gamma-Au5Zn8 (I-43m): theory against experiment

Volume. In the lab it is 15.32 Å³/atom (diffraction). Calculations give 16.14 Å³/atom with PET-OMat-S (machine-learned potential), 15.49 Å³/atom with DFT-r2SCAN and 16.11 Å³/atom with DFT-PBE.

Lattice constant a. Experiment gives 9.268 Å (gamma-brass type). Calculations give 9.427 Å with DFT-PBE.